HSE06 hybrid DFT run on CaBiSe₂Br in C2/m finished: theoretical band gap = 2.3 eV
PBEsol, with HSE06's band energies run on AgAl₃As₂Se₂ in P-4m2 finished: momentum relaxation time of holes = 34 fs, hole mobility along c, where the crystal is tetragonal, trigonal or hexagonal = 50 cm²/(V s), hole mobility from full matrix elements, along the best axis = 63 cm²/(V s), size of the Seebeck coefficient with 10¹⁸ holes per cm³, by that model = 460 μV/K, holes' density-of-states mass on HSE06's bands = 0.84 mₑ, electron mobility in the basal plane, where the crystal is tetragonal, trigonal or hexagonal = 940 cm²/(V s)
r2SCAN+DMFT at 600 K with no U on the anions run on ScTi2N2 in Immm finished: weight of the conductivity under 0.5 eV by DMFT, as a share of the bands' = 93 %, daylight transmittance of a metal's 10 nm film by DMFT = 32 %, solar absorptance of a flat surface by DMFT = 49.5 %, absorption coefficient at 5000 nm by DMFT = 35.5 per μm, reflectance at 5000 nm by DMFT = 92 %, paramagnet's gap in DMFT's optics = 0.0 eV
HSE06 hybrid DFT run on tin monosulfide in Cmcm finished: theoretical band gap = 0.0 eV; vs experimental value: SnS (orthorhombic (GeS-type, Pnma)): band gap = 1.09 eV (single crystal, 300 K, optical absorption)
r2SCAN meta-GGA run on CdSnAsP in I2₁2₁2₁ finished: lattice thermal conductivity in its best direction at 300 K by the Boltzmann equation in r2SCAN = 11.62 W/(m K)
DD-r2SCANH with spin-orbit coupling run on NaNbO2 in P63/mmc finished: excess of the least direct gap over the band gap by DD-r2SCANH = 0.07 eV
HSE06+D3 run on TlTeSe₂ in P-1 finished: formation energy = -0.1 eV per atom
r2SCAN meta-GGA run on YCuAs2 in P4/nmm finished: magnetic moment = 0.0 μB per atom
r2SCAN meta-GGA run on ScHfRuRh in F-43m, (211) surface finished: surface energy = 2.4 J/m²
r2SCAN meta-GGA run on MnPt₂ in I4₁/amd finished: shear modulus = 89 GPa, Young's modulus = 234 GPa
an independent-particle absorption spectrum (r2SCAN, shifted to HSE06's gap) run on Sc2W3O12 in Pbcn finished: theoretical height of the onset of absorption above the band gap = 0.12 eV, birefringence at 589 nm = 0.010, refractive index at 589 nm = 1.81
strained cells' stresses (r2SCAN) run on Si₂BP in I-42d finished: longitudinal modulus, as AMSET was given it = 268 GPa
r2SCAN meta-GGA run on Li₅MoO₅ (001) in C2/m finished: surface energy = 0.8 J/m²
DFT (PBEsol) run on simple cubic barium bismuthate finished: density = 7.93 g/cm³, energy above competing phases = 32 meV/atom, states at Fermi level = 0.17 per eV per atom; vs experimental value: BaBiO3 (orthorhombic): density = 7.88 g/cm³
r2SCAN+U run on CaLa₄Mo₂O₁₂ in C2/m finished: volume = 15 Å³ per atom
linear response in r2SCAN run on LaRhAl6 in P4/mmm finished: electron-phonon coupling λ in r2SCAN, with any correction for spin-orbit coupling = 0.30
r2SCAN meta-GGA run on AuInSe₂ in I-42d finished: formation energy = -0.4 eV per atom
AMSET (on HSE06's bands) run on SrYAgS₃ in C2/m finished: mobility of electrons in the photodiode = 37.7 cm²/(V s), mobility of holes in the photodiode = 17.2 cm²/(V s)
r2SCAN meta-GGA run on silver metagermanate in P2₁2₁2₁ finished: formation energy = -1.0 eV per atom
r2SCAN meta-GGA run on V₃Mn₃Si₂ (01-18) in R3m finished: surface energy = 2.2 J/m²
r2SCAN meta-GGA run on Ruddlesden-Popper Sr₂MoO₄ (110) finished: surface energy = 1.1 J/m²
r2SCAN meta-GGA run on ThNCl in P4/nmm finished: shear modulus = 45 GPa, Young's modulus = 115 GPa
r2SCAN+U run on Fe₇Ti₃O₁₅ in P-1 finished: theoretical least direct gap = 1.41 eV
r2SCAN+U run on Ca3V10O25 in P1 (remark: the magnetic order is undecided) finished: largest atomic moment = 0.69 μB, magnetisation = 0.15 T, lead of parallel spins over the best other order = 0.0 meV per magnetic atom
r2SCAN meta-GGA run on CaAu₃Si in P4/nmm finished: width of the hyperbolic range of photon energy = 0.00 eV, chroma C* = 5.4, lightness L* = 81, redness a* = 3, yellowness b* = 5, least plasma energy over polarisations = 5.38 eV
r2SCAN meta-GGA run on ErHPo (20-21) in P-6m2 (remark: may be polar) finished: surface energy = 0.7 J/m²
r2SCANh run on BiAl₂S₄ in P4/nnc finished: theoretical band gap = 3.5 eV
r2SCAN meta-GGA run on ScFe3Si2 in P6/mmm, (11-22) surface finished: work function = 4.1 eV
r2SCAN meta-GGA run on Ba3Ru2O9 in R-3c finished: magnetic moment = 0.3 μB per atom
r2SCAN meta-GGA run on ThAsSe in P4/nmm finished: magnetic moment = 0.0 μB per atom
r2SCAN meta-GGA run on Bi12WO20 in I23 finished: formation energy = -1.3 eV per atom
r2SCAN+rVV10 run on Na2MgZr(PO4)2(SO4) in Cc finished: shear modulus = 45 GPa, Young's modulus = 114 GPa